Compound & Space group & System & Theory & Remark & Result & lab value \\
\hline
SiSn & I-4 & +1.6% biaxial strain in the (001) plane & BEEF-vdW & - & strain energy E$_{s}$ 4.164 meV per atom; average in-plane stress (tensile positive) 1.472 GPa & - \\
ScHSSe & Cmc2$_{1}$, no. 36 & biaxially strained by +3% in the (010) plane, cell otherwise fixed & r2SCAN+D3(BJ) & - & optical absorption threshold at 10 per micron 2.545 eV; reflectance at 589 nm 22.48 %; index of refraction at 589 nm 2.798; k at 589 nm 0.114; index of refraction at 193 nm 1.688; k at 193 nm 1.007 & - \\
PbH$_{2}$S$_{2}$ & P-3m1, no. 164 & - & r2SCAN+rVV10 & - & mean atomic volume 20.8 Å³ per atom & - \\
C2Cl4N3P & Cmcm & at 6 GPa & rVV10 & - & mean atomic volume 15.7 Å³ per atom & - \\
PtPd$_{2}$NiGe$_{4}$ & Pm, no. 6 & uniaxial [001] strain of +1.5% & HSE06 & - & near-Fermi-level density of states (DOS, window half-width ≈ 0.2 eV) 0.230 states/eV per atom & - \\
SrRu$_{2}$GeAs & Cm, no. 8 & - & LDA & - & near-Fermi-level density of states (DOS, window half-width ≈ 0.4 eV) 0.486 states/eV per atom & - \\
C$_{4}$HN$_{5}$ & P2$_{1}$/c, no. 14 & - & rVV10 & - & heat of formation 0.30 eV atom⁻¹ & - \\
Pt$_{3}$NiGe$_{4}$ & Pm, no. 6 & - & LDA & - & near-Fermi-level density of states (DOS, window half-width ≈ 0.2 eV) 0.316 states/eV per atom & - \\
In$_{5}$AlP$_{4}$Sb$_{2}$ & P3m1, no. 156 & - & r2SCAN & - & heat of formation -0.30 eV atom⁻¹ & - \\
Ba2AsH & P4/nmm & - & PBEsol & - & c$_{13}$ 15.58 GPa; c$_{33}$ 92.03 GPa; c$_{44}$ 13.13 GPa; Poisson's ratio (Voigt–Reuss–Hill average) 0.271; polycrystalline P-wave velocity 3.428 km/s; transverse sound velocity v$_{t}$ of the polycrystalline aggregate 1.921 km/s & - \\
Zr$_{6}$MnAu & Fmmm, no. 69 & - & PBEsol & - & mean atomic volume 19.8 Å³ per atom & - \\
Ca$_{2}$Pd$_{3}$AgIn$_{4}$ & P-4m2, no. 115 & - & MACE-MPA-0 (machine-learned potential) & - & c$_{44}$ 10.63 GPa; Poisson's ratio (Voigt–Reuss–Hill average) 0.443 & - \\
VW$_{3}$O$_{8}$ & Pmmm, no. 47 & - & r2SCAN & - & calculated band gap 0.00 eV & - \\
TiSi$_{2}$O$_{6}$ & C2, no. 5 & +5.4% shear deformation between [001] and [010] & LDA & - & calculated lowest direct bandgap 4.256 eV & - \\
ordered SnS$_{1.25}$Te$_{0.75}$ & P3m1, no. 156 & +2% axial strain along [1-100] at fixed cross-section & r2SCAN+D3(BJ) & - & mean distance to the closest neighbouring atom 2.709 Å; minimum first-shell distance around Sn 2.612 Å; longest Sn–neighbour distance in the first coordination sphere 2.906 Å & - \\
WTeO$_{6}$ & Cmmm, no. 65 & biaxially strained by +1.6% in the (100) plane, cell otherwise fixed & PET-MAD-S 1.6 (machine-learned potential) & - & strain energy E$_{s}$ 10.81 meV per atom; average in-plane stress (tensile positive) 7.166 GPa & - \\
Zr$_{2}$Si & Pnma, no. 62 & under biaxial strain of +2.4% in the (001) plane & TPSS & - & calculated band gap 0.00 eV & unstrained Zr2Si (tetragonal, I4/mcm): band gap 0 eV (metallic, no gap) \\
TiTaNb & P3m1, no. 156 & - & PBEsol & - & elastic Debye temperature θ$_{D}$ 284.1 K & TiTaNb (alloy, Im-3m): Debye temperature 222 K (calorimetric, T³ term of normal-state heat capacity) \\
Pb$_{2}$CdS$_{3}$ & I4/mmm, no. 139 & - & DSH & - & calculated lowest direct bandgap 1.560 eV & - \\
H$_{2}$CdF$_{4}$ & C2/m, no. 12 & - & PBEsol & - & lattice constant a 10.40 Å; lattice parameter b 3.917 Å; c-axis length 3.921 Å; density ρ 4.263 g/cm3; mean distance to the closest neighbouring atom 1.313 Å; conventional unit-cell parameter β 111.8 degrees & - \\
S$_{2}$As$_{2}$O$_{9}$ & P2$_{1}$/c, no. 14 & under 1 GPa & r2SCAN+D3(BJ) & doubtful: the result may have an error that comes from the set-up or the analysis & effective mass of electrons 1.69 m_e & - \\
Zn$_{2}$MoO$_{4}$ & C2/c, no. 15 & +2.4% axial strain along [010] at fixed cross-section & HSE06 & - & calculated band gap 1.19 eV & - \\
Cd$_{3}$SnPb$_{2}$As$_{3}$Sb$_{3}$ & Cm, no. 8 & - & optB88-vdW & doubtful: it includes the strain energy of another functional's geometry & heat of formation 0.04 eV atom⁻¹ & - \\
Ba$_{3}$ZrTi$_{2}$O$_{9}$ & Pmm2, no. 25 & under biaxial strain of +1% in the (010) plane & LDA & doubtful & directionally averaged hole effective mass (harmonic mean) 1.281 m_e & - \\